Computed values

* Y2Ga2Ge2N [I4/mmm], P = 5 GPa: DFT-r2SCAN (V − V0)/V0 -5.166 %
* HI3 [P21/m], P = 1.5 GPa: sX-LDA theoretical Eg^dir 0.981 eV
* Au5NiAs [P4/mmm]: PET-OMat-S (machine-learned potential) Hill-averaged shear modulus GH 20.73 GPa, Young's modulus E in the Hill approximation 58.60 GPa, elastic constant C11 137.0 GPa, elastic constant C12 99.46 GPa, elastic constant C13 102.0 GPa, elastic constant C33 133.9 GPa
* Al2SiO5 [Cmcm]: MACE-MPA-0 (machine-learned potential) formation energy per atom -3.00 eV atom⁻¹ [measured: Al2SiO5 (Pnma): formation enthalpy -2590 kJ/mol (298.15 K, solution calorimetry and heat capacities)]
* SiGe11 [C222]: SevenNet-0 (machine-learned potential) Hill-averaged shear modulus GH 15.60 GPa, Young's modulus E in the Hill approximation 42.22 GPa, Poisson's ratio from the Hill-averaged bulk and shear moduli 0.354, hardness (Vickers, empirical estimate) 2.355 GPa, speed of sound (longitudinal, polycrystalline) 3.749 km s⁻¹, S-wave velocity of the polycrystalline material 1.784 km s⁻¹
* Y2ScInN4 [C2/m]: PET-OMat-S+D3(BJ) (machine-learned potential) bulk modulus K 168 GPa
* CuAu-ordered CuGaS2 [P-4m2]: WC atomic volume 18.6 A^3/atom [measured: CuGaS2 (I-42d): volume 18.75 Å³/atom (diffraction)]
* Ga2BAs3 [Cmc21]: DFT-r2SCAN atomic volume 19.5 A^3/atom
* LaTlS2 [Imma]: DSH theoretical band gap 0.67 eV
* Sn2Si4C5Ge [Pmm2], P = 5 GPa: DFT-r2SCAN density of states N(E) averaged over approximately EF ± 0.4 eV 0.065 states/eV per atom
* MnPt2Sb [I4/mmm], using the MnRh2Sb cell parameters: DFT-HSE06 net magnetic moment μ 1.12 μB/atom
* In2Al3N5 [C2/m]: GLLB-SC theoretical band gap 3.36 eV
* Fe2Mn [P-3m1]: DFT-PBEsol density of states N(E) averaged over approximately EF ± 0.2 eV 1.302 states/eV per atom, Fermi velocity averaged over the Fermi surface 2.721 10⁵ m/s, spin polarisation near the Fermi level 44.94 %, largest local magnetic moment (spin contribution) 1.965 Bohr magnetons, magneto-crystalline anisotropy energy per atom (positive values indicate an easy axis) 0.032 meV per atom, volumetric magnetocrystalline anisotropy Kmc (positive for easy axis, negative for easy plane) 0.487 MJ/m³
* Ba3GeSe4 [P4/mmm], using the Ba3GeS4 cell parameters: DFT-HSE06 mean nearest-neighbour distance 2.982 Å, avg. NN distance at the Se site (6 neighbors) 3.111 Å
* SrNi2O3 [Cmmm]: RPA@r²SCAN formation energy per atom -1.60 eV atom⁻¹
* Zr4NiIrGe2Si2 [Cm]: DFT-r2SCAN avg. NN distance at the Ir site (4 neighbors) 2.424 Å
* GaBN2 [P-6m2]: rev-vdW-DF2 CBM effective mass 0.58 m0
* V2W2Mo3 [C2/m], (001) in-plane biaxial strain of -0.75%: DFT-PBEsol atomic volume 14.6 A^3/atom
* KIrO2 [P-3m1]: DFT-HSE06 crystal density 8.242 g/cm³, mean nearest-neighbour distance 2.249 Å, unit-cell edge length a 3.207 Å, unit-cell edge length c 5.957 Å, avg. NN distance at the O site (3 neighbors) 2.086 Å
* HfPd2NiGe2 [P-4m2]: DFT-r2SCAN density of states N(E) averaged over approximately EF ± 0.2 eV 0.577 states/eV per atom
* Hf8Co4SnSb3 [Cm]: DFT-PBEsol unit-cell edge length a 11.22 Å, b-axis length 7.370 Å, unit-cell edge length c 8.000 Å, crystal density 11.84 g/cm³, mean nearest-neighbour distance 2.587 Å, angle between the a and c axes of the conventional cell 114.4 deg
* AlInGa2PSb3 [P1], P1 order with 83% unlike pairs: PET-MAD-S 1.6 (machine-learned potential) Hill-averaged shear modulus GH 27.71 GPa, Young's modulus E in the Hill approximation 70.42 GPa, maximum zone-centre phonon frequency ω_max of the modelled cell 368.5 cm⁻¹, configurational energy (Pm ordering taken as zero) -3.481 meV per atom, Poisson's ratio from the Hill-averaged bulk and shear moduli 0.271, hardness (Vickers, empirical estimate) 4.184 GPa
* Sr2Cu2HgO2Se2 [I4/mmm]: DFT-r2SCAN atomic volume 18.9 A^3/atom
* MoAu2 [Cmcm]: DFT-HSE06 density of states N(E) averaged over approximately EF ± 0.2 eV 0.605 states/eV per atom